DFT results

## SnGeSe₂, two-dimensional crystal
PBE0@PBE results
remark: doubtful
electron affinity: 2.8 eV

## LiLaGeP₂ [Pmmm]
SCAN results
remark: doubtful
density of states within about 0.2 eV of the Fermi level: 0.273 states/eV per atom

## SrZrO₂I₂ [P4mm]
SevenNet-0+D3(BJ) (machine-learned potential) results
remark: without LO-TO splitting
highest zone-center phonon frequency: 470 cm-1

## InBN2 [P3m1]
PET-OMAD-S (machine-learned potential) results
lowest optical phonon at the zone centre (negative if imaginary): 189.1 cm⁻¹

## LiHTa2O6 [R3]
PBE results
hole mass (harmonic mean over directions): 2.333 m_e

## rock-salt zirconium(III) nitride, +4.5% biaxial strain in the (110) plane
SevenNet-l3i5 (machine-learned potential) results
energy relative to the unstrained cell: 57.76 meV/atom
mean in-plane stress, positive in tension: 15.65 GPa

## In₂SbAlN₄ [I4̄]
SevenNet-l3i5 (machine-learned potential) results
remark: doubtful: the cell is unstable against strain in DFT
shear modulus (Hill average): 28.87 GPa
Young's modulus (Hill average): 80.40 GPa
elastic constant C11: 165.5 GPa
elastic constant C12: 104.4 GPa
elastic constant C13: 103.5 GPa
elastic constant C33: 165.3 GPa

## lead zirconium sulfide (Pb₃Zr₂S₇) [I4/mmm]
PBEsol results
formation energy: -0.9 eV/atom

## Cd₂SeTe [R3̄m]
PBEsol results
density of states within about 0.2 eV of the Fermi level: 0.310 states/eV per atom
mean Fermi velocity: 4.968 10⁵ m/s

## hafnium gold copper silicide (Hf₂AuCuSi₄) [P4̄m2]
PBEsol results
density: 9.741 g/cm³
mean distance to the nearest neighbour: 2.608 Å
lattice constant a: 3.711 Å
lattice constant c: 9.034 Å
mean distance from the Hf site to its 12 nearest neighbours: 2.857 Å

## Sr2AgCrO4 [P4/mmm]
PBE results
remark: not the ground state
net magnetic moment: 0.5 μB/atom

## TiSiC2 [P3m1]
LDA results
remark: doubtful
mean electron effective mass: 0.67 m_e

## In3Ti2AlO9 [P-3m1]
SCAN results
density of states within about 0.4 eV of the Fermi level: 0.175 states/eV per atom

## scandium chromium hydride (ScCrH₂) [Pmmm]
PET-OMat-S (machine-learned potential) results
bulk modulus: 80 GPa

## Al₂NP [P6̄m2]
rev-vdW-DF2 results
formation energy: 0.1 eV/atom

## rock-salt LiBr [Fm-3m], at 6 GPa
HSE06@PBE results
calculated band gap: 6.8 eV
experiment: LiBr (NaCl structure, Fm-3m) at ambient pressure: band gap 7.6 eV

## GeSi₇ [P4̄3m], -3.6% biaxial strain in the (001) plane, other dimensions held
GFN1-xTB (tight binding) results
remark: without LO-TO splitting
highest zone-center phonon frequency: 501 cm-1

## yttrium nickel cobalt oxide (Y₂NiCoO₆) [P6̄m2]
PBEsol results
remark: not the ground state
density: 5.502 g/cm³
mean distance to the nearest neighbour: 1.934 Å
lattice constant a: 3.504 Å
lattice constant c: 11.11 Å
mean distance from the Ni site to its 5 nearest neighbours: 1.942 Å

## TaSe2 [P63/mmc], at 4 GPa
PBE+D3(BJ) results
change in volume: -6.633 %

## Ni2InSb [Fm-3m], at 6 GPa
PBEsol results
volume: 15 Å³/atom

## hafnium titanium ruthenium nitride (Hf₂TiRuN₄) [Pmmm]
PBE results
lattice constant a: 3.162 Å
lattice constant b: 4.445 Å
lattice constant c: 6.171 Å
density: 10.76 g/cm³
mean distance to the nearest neighbour: 2.186 Å

## platinum palladium nickel silicide (PtPd₂NiSi₄) [Pm], +1% biaxial strain in the (001) plane
LDA results
lattice constant a: 5.477 Å
lattice constant b: 3.497 Å
lattice constant c: 5.775 Å
density: 8.692 g/cm³
mean distance to the nearest neighbour: 2.356 Å
shortest distance from Pd to its first shell of neighbours: 2.396 Å

## 1T-TiSe2 [P-3m1], -1.6% biaxial strain in the (0001) plane
r²SCAN+rVV10 results
volume: 22 Å³/atom
experiment: unstrained TiSe2 (P-3m1): volume 21.80 Å³/atom (diffraction)

## 3C-carborundum
PBE results
bulk modulus: 212 GPa
experiment: bulk modulus 225 GPa (cubic)

## tungsten ruthenium oxide (WRu₃O₈) [P2/m]
PET-MAD-S 1.6 (machine-learned potential) results
shear modulus (Hill average): 86.77 GPa
Young's modulus (Hill average): 230.4 GPa
Poisson's ratio (Hill average): 0.328
longitudinal speed of sound in a polycrystal: 6.532 km/s
transverse speed of sound in a polycrystal: 3.306 km/s
elastic Debye temperature: 500.4 K

## tungsten molybdenum sulfide (W₃MoS₈) [P6̄m2]
rVV10 results
formation energy: -0.9 eV/atom

## tin zinc selenide (SnZnSe₂) [R3̄m]
PET-MAD-S 1.6 (machine-learned potential) results
remark: without LO-TO splitting
highest zone-center phonon frequency: 162 cm-1

## cadmium mercury zinc oxide (CdHg₂Zn₃O₆) [Cm]
PBE+D3 results
volume: 15 Å³/atom

## tungsten cobalt arsenide (WCoAs) [P4/nmm]
r²SCAN results
net magnetic moment: 0.0 μB/atom

## Ag-Ga-Sn compound Ag₆GaSn [Pmm2], -1.5% biaxial strain in the (001) plane
PET-MAD-S 1.6 (machine-learned potential) results
volume: 18 Å³/atom

## SbTaCl₈ [P2]
r²SCAN results
remark: doubtful: it includes the strain energy of another functional's geometry
formation energy: -1.3 eV/atom

## InAl₃P₂As₂ [Pmm2], -1.6% uniaxial strain along [100]
MACE-MPA-0 (machine-learned potential) results
volume: 23 Å³/atom